crystal; space group; system; theory; remark; ω_max(Γ) [cm-1]; lab value
In6N5P; Cm; -; GFN1-xTB (tight binding); without LO-TO splitting; 430; -
HfTiS2Se2; C2, monoclinic; -; PBEsol; without LO-TO splitting; 407; -
cubic CaTiO3; Pm-3m; at 6 GPa; PBEsol; without LO-TO splitting; 631; -
Si8C7Ge; Pm, monoclinic; -; PET-OMAD-S (machine-learned potential); without LO-TO splitting; 857; -
BaPbO3; Imma, orthorhombic; +0.5% [100] uniaxial strain; r2SCAN; without LO-TO splitting; 611; -
ε-FeSi; P213, cubic; -; SevenNet-0 (machine-learned potential); without LO-TO splitting; 401; highest zone-centre phonon 454 cm⁻¹ (cubic B20, single crystal, 4 K, far-infrared reflectivity)
Y3C2Br; P-3m1, trigonal; (0001)-plane biaxial strain: +1.5%, cell clamped out of plane; PET-OMat-S (machine-learned potential); without LO-TO splitting; 498; -
stishovite (SiO2); P42/mnm, tetragonal; under 9 GPa pressure; PBE; without LO-TO splitting; 944; SiO2 (rutile (stishovite), P42/mnm) at ambient pressure: highest zone-centre phonon 967 cm⁻¹ (Raman scattering)